LDA run on hexagonal diamond Si (space group P63/mmc) finished: atomic volume = 19.8 Å^3/atom; vs measured: Si (Fd-3m): volume = 20.02 Å³/atom (298 K, diffraction)
LDA run on C4Cl3CoO4Ge (space group #146) finished: atomic volume = 17.3 Å^3/atom